1. GaPN2 (Pc, monoclinic), temperature: 300, bands: hse06, carriers: holes, doping: 19: AMSET (r2SCAN's bands fitted to HSE06's, with spin-orbit coupling) AMSET hole drift mobility at T = 300 K 171 cm²/(V s), μh (AMSET, 300 K, second-best axis) 81 cm²/(V s), polar optical phonon (POP) fraction of intrinsic hole scattering at 300 K 76 %, hole POP scattering rate at 300 K (undoped crystal) 18.3 per ps, μp from AMSET at 300 K and 10¹⁹ holes/cm³ 86 cm²/(V s), AMSET electrical conductivity at 300 K for a hole concentration of 10¹⁹ cm⁻³ 138 S/cm
2. CaSiO4H2 (Fdd2, orthorhombic): r2SCAN+rVV10 ΔHf -2.5 eV per atom
3. LaReSi (P4/nmm): DFT-PBEsol theoretical Eg 0.0 eV
4. Cs2Pt (P63/mmc): r2SCAN+rVV10 volumetric mass density 7.08 g/cm^3, signed distance to the hull of all other phases (positive above) 26 meV/atom, cohesive energy 2.65 eV per atom
5. Li2BiSeBr3 (R3m): r2SCAN+D4 ΔHf -1.2 eV per atom
6. GeSi2O6 (P4_2/mnm, tetragonal): DFT-r2SCAN (remark: without LO-TO splitting) highest Γ-point phonon frequency 937 cm⁻¹
7. BaZnV2O7 (P21/c): DFT-HSE06 theoretical smallest valence-to-conduction band separation at the same k-point 4.72 eV
8. NbTlOCl4 (C2, monoclinic): r2SCAN+rVV10 ΔHf -1.8 eV per atom
9. Ga4GeSiS4 (R3m, rhombohedral): r2SCAN+D4 m*_DOS,e 0.71 m_0, smallest vertical gap to the next band up among states near the conduction band edge 0.18 eV, minimum directional electron effective mass 0.38 m_0, effective electron mass mn* in the direction of largest mass 1.22 m_0, CB to CB+1 separation ΔE at the CBM k-point 0.48 eV, hole DOS mass 1.15 m_0
10. CsAgO (I4/mmm): DFT-r2SCAN total (electronic + ionic) dielectric constant 7
11. SnPdAc (Pnma, orthorhombic): DFT-r2SCAN ΔHf -0.9 eV per atom
12. VLi2P2 (P-4m2, tetragonal): DFT-r2SCAN theoretical Eg 0.0 eV
13. Ti3As (Pm-3n, cubic): DFT-r2SCAN average volume per atom 16 Å³ per atom
14. InSr2 (P6_3/mmc, hexagonal): DFT-r2SCAN smallest principal plasma frequency ħω_p 1.79 eV, fraction of incident solar radiation absorbed by a flat surface 47 %, −ε′/ε″ (300 nm) 0.21, reflectivity R(λ = 300 nm) 37 %, luminous transmittance in daylight (10 nm film) 41 %, reflectance contrast between polarisations at 300 nm 4 points
15. RbGeCl3 (R3m): r2SCAN+rVV10 average volume per atom 29 Å³ per atom [observed: RbGeCl3 (P21/m): volume = 30.86 Å³/atom (diffraction)]
16. PdSiTe (Pca21): r2SCAN+rVV10 ΔHf -0.3 eV per atom
17. Co2KSe2 (I4/mmm, tetragonal): r2SCAN+rVV10 (remark: the magnetic order is undecided) maximum local magnetic moment 2.21 μ_B, volume magnetization μ0M 0.00 T, magnitude of the spin polarization at the Fermi level 0.0 %, energetic preference for ferromagnetism over the lowest-lying alternative ordering -2 meV per magnetic atom [observed: ordered moment = 0.72 μB (single crystal, for Co, SQUID-VSM magnetisation)]
18. TlSbO3 (P-31c, trigonal): r2SCAN, averaged at 300 K ⟨mh*⟩ 0.87 m_0
19. YScO3 (Pnma): DFT-r2SCAN net spin moment 0.0 μ_B/atom
20. AlYSi (P6_3/mmc, hexagonal): DFT-PBEsol electrical resistivity of a square nanowire 8 nm wide at 300 K 60.2 μΩ·cm
21. SnNaTeI (Pmm2, orthorhombic): r2SCAN+rVV10 theoretical Kane energy at the minimum direct band gap 2.22 eV
22. Cs2S3O6 (C2/c, monoclinic): r2SCAN+rVV10 average volume per atom 19 Å³ per atom
23. CaAu5 (F-43m): PBEsol with the coupling to phonons electronic specific heat coefficient γ 5.20 mJ/(mol K²)
24. Mo2MgCaO8 (P-3m1, trigonal): DFT-r2SCAN net spin moment 0.0 μ_B/atom
25. Rh2SrBP (P4/nmm, tetragonal): DFT-r2SCAN net spin moment 0.0 μ_B/atom
26. TaBiSrBaO6 (P2_1, monoclinic), temperature: 300, carriers: holes, doping: 19: AMSET in r2SCAN with spin-orbit coupling AMSET hole drift mobility at T = 300 K 18 cm²/(V s), thermoelectric power from AMSET for 10¹⁹ holes/cm³ at 300 K 316 μV/K
27. BiSbF6 (R3, rhombohedral): r2SCAN+rVV10 average volume per atom 15 Å³ per atom
28. BaTeO3 (R3c): DFT-HSE06 theoretical smallest valence-to-conduction band separation at the same k-point 4.42 eV [observed: BaTeO3 (P21/m): smallest direct gap = 3.8 eV (powder, diffuse reflectance)]
29. α-LiGaO2 (R-3m): PBEsol, Reuss's bound at 300 K BR (300 K, PBEsol) 118 GPa
30. Ti2TaSi (I-4): r2SCAN, from the Fermi surface average plasma frequency 1.23 eV
31. Zn2PCl (Pna2_1, orthorhombic): r2SCAN+rVV10 ΔHf -0.7 eV per atom
32. HgCs2I2F2 (I4/mmm, tetragonal): DFT-HSE06 theoretical Eg 3.1 eV